[rMS-RPBEl] CuAg2InTiSe4 (P-42m): average volume per atom = 27.2 A^3/atom
[r2SCAN] Au₆ZnCu (P4/mmm, no. 123): average volume per atom = 16.4 A^3/atom
[PBEsol] Nb2O3 (R-3): average volume per atom = 13.4 A^3/atom
[r2SCAN] Sc₅SiSeS₄ (C2/m, no. 12): average volume per atom = 20.3 A^3/atom
[r²SCAN+D3(BJ)] Pd₂Se₃ (Cmcm, no. 63): average volume per atom = 22.6 A^3/atom
[r²SCAN+D4] gallium monochloride (C2/m, no. 12): average volume per atom = 27.0 A^3/atom
[r2SCAN] Hf₃RuCu₂ (P4/mmm, no. 123): average volume per atom = 16.7 A^3/atom
[HSE06] Sr₂Ca₂Sn₃PbTe₈ (C2/m, no. 12): average volume per atom = 34.3 A^3/atom
[PBEsol] BaNiGe (P4/nmm): average volume per atom = 26.7 A^3/atom [observed: BaNiGe (Pnma): volume = 25.03 Å³/atom (293 K, diffraction)]
[r2SCAN] Sc₃SiSe₂ (C2/c, no. 15): average volume per atom = 20.5 A^3/atom
[PET-OMat-S (machine-learned potential)] Ca2BiSb (R3m): average volume per atom = 34.6 A^3/atom
[r²SCAN+rVV10] Ba4MnCuSi6 (Fmm2) (remark: not the ground state): average volume per atom = 25.6 A^3/atom
[r2SCAN] NbCu4 (I4/m): average volume per atom = 12.8 A^3/atom
[PET-MAD-S 1.6+D3(BJ) (machine-learned potential)] ordered InTe₀.₅S₀.₅ (R3m, no. 160): average volume per atom = 30.6 A^3/atom
[r2SCAN] Pb₃Se₂Te (P-3m1, no. 164): average volume per atom = 31.2 A^3/atom
[MACE-MPA-0 (machine-learned potential)] Sc₄S₃ (Cmmm, no. 65): average volume per atom = 19.2 A^3/atom